{"compound": "MgCd2Zn3O6", "space_group": "Cm", "system": "+3.6% biaxial strain in the (100) plane, other dimensions held", "method": "DFT (LDA)", "me* [mₑ]": 0.09}
{"compound": "monoclinic Pt3NiGe2Si2", "space_group": "Pm", "method": "DFT-PBE", "cell volume per atom [A^3/atom]": 15.5}
{"compound": "orthorhombic ZnMnTe2", "space_group": "Pmmm", "system": "(010) plane strained biaxially by +1.5%", "method": "DFT-PBE", "total magnetic moment per atom [μB per atom]": 0.00}
{"compound": "tetragonal MnFe3", "space_group": "P4/mmm", "method": "WC", "total magnetic moment per atom [μB per atom]": 1.76}
{"compound": "ramsdellite-type titanium dioxide", "method": "MACE-MPA-0 (machine-learned potential)", "cell volume per atom [A^3/atom]": 11.9, "experimental value": "volume = 11.43 Å³/atom (diffraction)"}
{"compound": "hexagonal Li7Mg", "space_group": "P-6m2", "system": "(0001) plane strained biaxially by +1.6%", "method": "DFT-PBEsol", "remark": "doubtful: the k-mesh, or the interpolation on it, may be too coarse", "cell volume per atom [A^3/atom]": 20.6}
{"compound": "ZnB4Sn", "space_group": "Pmmm", "system": "at 8 GPa", "method": "DFT (r2SCAN)", "cell volume per atom [A^3/atom]": 10.1}
{"compound": "trigonal TiWS3Se", "space_group": "P3m1", "method": "DFT (LDA)", "remark": "doubtful: it includes the strain energy of another functional's geometry", "formation enthalpy [eV atom⁻¹]": -1.07}
{"compound": "KCdSb", "space_group": "P4/nmm", "system": "+1% biaxial strain in the (001) plane", "method": "DFT-PBEsol", "total energy per atom referenced to zero strain [meV per atom]": 0.830, "avg. in-plane stress (+ = tension) [GPa]": 0.511}
{"compound": "trigonal Sn2ZnSe3", "space_group": "P-3m1", "method": "PET-OMAD-S (machine-learned potential)", "bulk modulus B0 [GPa]": 58}
{"compound": "tetragonal strontium oxide", "space_group": "P4/nmm", "method": "PBE+D3(BJ)", "computed bandgap energy [eV]": 3.16, "experimental value": "SrO (Fm-3m): band gap = 5.8 eV"}
{"compound": "WMoSeS2Te", "system": "nanosheet, ε = +1.6% along the shortest lattice translation, zero transverse strain", "method": "DFT-PBEsol", "remark": "doubtful", "E_vac − E_VBM [eV]": 5.89}
{"compound": "rutile germanium dioxide", "space_group": "P42/mnm", "system": "+2.25% shear, axes [100] and [001]", "method": "HSE06@PBE", "computed direct band gap [eV]": 2.958, "experimental value": "unstrained GeO2 (rutile, P42/mnm): band gap = 4.68 eV"}
{"compound": "orthorhombic Hg4GaVO8", "space_group": "F222", "system": "+1.8% shear, axes [001] and [010]", "method": "PBE+D3(BJ)", "remark": "doubtful: the differences between the cells may be largely numerical noise or rounding", "me* [mₑ]": 0.42}
{"compound": "MoSeTe", "system": "nanosheet", "method": "DFT (r2SCAN)", "remark": "doubtful", "electron affinity χ [eV]": 4.40}
{"compound": "hexagonal Si3P4", "space_group": "P63/m", "system": "at 1.5 GPa", "method": "MACE-MPA-0+D3(BJ) (machine-learned potential)", "cell volume per atom [A^3/atom]": 20.1}